Simulation summary

With SCAN+rVV10, we obtain for Zn2In2S2Se3 (No. 164) an E_form of -0.61 eV/atom.
With DFT (PBEsol), we obtain for VRe (No. 11) a theoretical band-gap energy of 0.00 eV.
Calculations on MgVF5 (No. 15) (on the lattice of MgInF5) with Hartree-Fock yield a magnetization M of 0.29 μB per atom.
With SevenNet-l3i5 (machine-learned potential), we obtain for In2Ti2O7 (No. 12) (-1% biaxial strain in the (001) plane) an atomic volume of 14.1 A^3/atom.
With DFT-LDA, we obtain for La4NbZrO10 (No. 38) a DOS within ~0.4 eV of EF of 0.389 states/eV per atom.
Calculations on CoCrRhSe4 (No. 8) (on the lattice of CoTiRhSe4) with r2SCAN meta-GGA yield a DOS within ~0.2 eV of EF of 0.372 states/eV per atom, a spin polarization near the Fermi level of 54.81 % and a largest atomic spin magnetic moment of 3.152 μ_B.
Calculations on ordered BaZn3.5Cd0.5 (No. 115) with DFT (PBEsol) yield an atomic volume of 21.9 A^3/atom.
Calculations on Ti8Fe6CoIr (No. 139) with r2SCAN meta-GGA (remark: doubtful) yield a vt (polycrystal) of 3.425 km/s and a Debye temperature ΘD from the average sound velocity of 476.2 K.
Calculations on RhAl (P213) (on the lattice of PdAl) with r2SCAN meta-GGA yield an average nearest-neighbor distance ⟨dNN⟩ of 2.536 Å and an avg. NN distance at the Rh site (13 neighbors) of 2.784 Å.
Calculations on Li2O (Pnma) with HSE06 hybrid DFT yield a longest O bond length in the first coordination shell of 2.063 Å.
Calculations on VSn4S6Se4 (No. 156) with r2SCAN+D3(BJ) yield a DOS within ~0.4 eV of EF of 0.198 states/eV per atom, a spin polarization near the Fermi level of 68.14 % and a largest atomic spin magnetic moment of 1.464 μ_B.
With DFT-LDA, we obtain for Fe5Ge (No. 65) a magnetization M of 1.86 μB per atom.
With DFT (PBEsol), we obtain for Ti3Ru4Pt2Al3 (No. 164) (remark: doubtful: the average over energy may be far from the value at the Fermi level itself, and can even change the other way) a DOS within ~0.4 eV of EF of 0.465 states/eV per atom.
With r2SCAN+D3(BJ), we obtain for C7H5N (Pc) an electron band mass of 2.21 m_0.
Calculations on Hf3S2SeTe3 (No. 146) with r2SCAN+D3(BJ) yield a median optical transition energy of 2.081 eV.
With MACE-MPA-0 (machine-learned potential), we obtain for MgPd4Ag4 (I4/mmm) (+3% biaxial strain in the (110) plane) an energy relative to the unstrained structure of 7.403 meV/atom and an average in-plane normal stress (+ tensile, − compressive) of 2.089 GPa.
Calculations on SnPt4S7Se3 (P3m1) with HSE06+D3(BJ) yield a theoretical smallest valence-to-conduction band gap at the same k-point of 1.416 eV.
With GFN1-xTB (tight binding), we obtain for InAl2As3 (Imm2) an atomic volume of 22.8 A^3/atom.
Calculations on Ta8Nb2Pd (No. 12) (+0.8% uniaxial strain along [010]) with EV93 yield a DOS within ~0.4 eV of EF of 0.971 states/eV per atom.
Calculations on C14H14N4O4 (No. 2) (+1.5% biaxial strain in the (001) plane) with HSE06+D3(BJ) (remark: doubtful) yield an electron band mass of 2.78 m_0.
In experiments on unstrained HfSiO4 (I41/amd), the volume is 10.73 Å³/atom (diffraction). With AM05, we obtain for HfSiO4 (No. 216) (-2.4% uniaxial strain along [110]) an atomic volume of 23.0 A^3/atom.
With DFT (PBEsol), we obtain for MnAl12 (Im-3) (at 5 GPa) a DOS within ~0.4 eV of EF of 0.276 states/eV per atom.
With r2SCAN meta-GGA, we obtain for anatase TiO2 (I41/amd) (-2% biaxial strain in the (001) plane) an energy relative to the unstrained structure of 9.118 meV/atom and an average in-plane normal stress (+ tensile, − compressive) of -6.175 GPa.
Experiment gives Cu3VO4 (I-42m) an optical gap of 1.17 eV (roughly, at an unstated temperature, by diffuse reflectance, on a powder). Calculations on Cu3VO4 (No. 164) (on the lattice of Cu3PO4) with HSE06+D3(BJ) yield a theoretical band-gap energy of 2.13 eV.